Computed values

We ran MGGAC on orthorhombic Al3AsSb2 (Imm2) (at 1.5 GPa) and found that its calculated bandgap energy is 1.77 eV.

When NaLi2AcP2 (P-3m1) is calculated with HSE06, the calculated bandgap energy is 1.46 eV.

In the lab, unstrained AlAs (F-43m) shows a band gap of 2.16 eV. When zinc-blende AlAs (F-43m) (+3% uniaxial strain along [110], other dimensions held) is calculated with RS-DDH, the calculated bandgap energy is 1.98 eV.

When trigonal ordered Mg0.125Zn0.875S (P3m1) is calculated with HSE06, the calculated bandgap energy is 3.53 eV.

When tetragonal ZrTiAu (I4mm) is calculated with r²SCAN+SOC, the calculated bandgap energy is 0.00 eV.

We ran r2SCAN on orthorhombic Sn4PbS2Se3 (Imm2) and found that its calculated bandgap energy is 0.00 eV.

We ran rev-vdW-DF2+U on trigonal BaInAlGe2 (P3m1) and found that its calculated bandgap energy is 0.00 eV.

When ZnIn3SbTe4 (P1) (on the lattice of ZnIn3AsTe4) is calculated with PBEsol, the calculated bandgap energy is 0.73 eV.

We ran RS-DDH on AgBC4N4 (P-43m) (+0.75% uniaxial strain along [111]) and found that its calculated bandgap energy is 8.08 eV.

We ran rSCAN on InGeSb (P63mc) (on the lattice of InSnSb) and found that its calculated bandgap energy is 0.00 eV.

We ran GW (G₀W₀@HSE06) on rhombohedral InGa2BP4 (R3m) (+1% biaxial strain in the (0001) plane) and found that its calculated bandgap energy is 1.05 eV.

When trigonal NiRu2 (P-3m1) (on the lattice of NiCu2) is calculated with HSEsol, the calculated bandgap energy is 0.00 eV.

We ran HSE06 on monoclinic Ge6S2Te3Se (Cm) (remark: doubtful: it relaxed to a cell whose proportions differ from the given one's by over 8%) and found that its calculated bandgap energy is 0.70 eV.

When hexagonal MoVS2Se2 (P-6m2) is calculated with rVV10, the calculated bandgap energy is 0.00 eV.

We ran HSE06 on rhombohedral AuScO2 (R-3m) and found that its calculated bandgap energy is 2.95 eV.

We ran HSE06 on NaLiZnSnSe4 (Pc) and found that its calculated bandgap energy is 2.50 eV.

Experiment gives unstrained Gd2O3 (bixbyite, Ia-3) a band gap of 5.3 eV. When A-gadolinia (+1.12% shear strain between [1-100] and [0001]) is calculated with DD-r²SCANH (remark: doubtful: the k-points may have missed a band edge, or a crossing of bands), the calculated bandgap energy is 6.08 eV.

Measurements on unstrained HfGe2 (Cmcm) find a band gap of 0 eV (a metal, no gap). We ran r2SCAN on orthorhombic hafnium digermanide (Cmcm) (-2% uniaxial strain along [001]) and found that its calculated bandgap energy is 0.00 eV.

We ran HSE06 on hexagonal La2PtRhP2 (P-6m2) and found that its calculated bandgap energy is 0.00 eV.

We ran HSE06 on monoclinic Zr2LiS4 (P2/m) and found that its calculated bandgap energy is 0.00 eV.

We ran HISS on monoclinic ordered ZrS1.5Se0.5 (C2/m) and found that its calculated bandgap energy is 1.69 eV.

When monoclinic H2Pb2SOI2 (Cm) is calculated with rev-vdW-DF2, the calculated bandgap energy is 1.77 eV.

When tetragonal AgCr2BiF8 (I422) is calculated with HSE06, the calculated bandgap energy is 3.86 eV.

We ran HSE06 on SrCaZnAs2 (Cmc21) (+0.8% biaxial strain in the (100) plane) and found that its calculated bandgap energy is 1.39 eV.

Experiment gives unstrained PtS (tetragonal, B17, P42/mmc) an optical gap of 0.8 eV (polycrystal). When tetragonal platinum monosulfide (P42/m) (-1.5% biaxial strain in the (001) plane) is calculated with rev-vdW-DF2, the calculated bandgap energy is 0.18 eV.

When trigonal ordered Hf0.8Ti0.2S1.2Se0.8 (P3m1) (+1% uniaxial strain along [1-100], other dimensions held) is calculated with rVV10, the calculated bandgap energy is 0.27 eV.

When cubic LaCaAuAg (F-43m) (on the lattice of SrCaAuAg) is calculated with WC, the calculated bandgap energy is 0.00 eV.

We ran HSE06 on orthorhombic CaPdCu (Imma) and found that its calculated bandgap energy is 0.00 eV.

We ran HSE06 on Cd2Zn3S2Se3 (R3m) (-2% biaxial strain in the (11-20) plane) and found that its calculated bandgap energy is 1.77 eV.

We ran HISS on rhombohedral LuFClI (R3m) (on the lattice of LaFClI) and found that its calculated bandgap energy is 4.73 eV.

When monoclinic monocalcium aluminate (P21/m) is calculated with HSE06, the calculated bandgap energy is 6.89 eV.

We ran HSE06 on orthorhombic Zr3Ir2NiZnAl2 (Amm2) (on the lattice of Ti3Ir2NiZnAl2) and found that its calculated bandgap energy is 0.00 eV.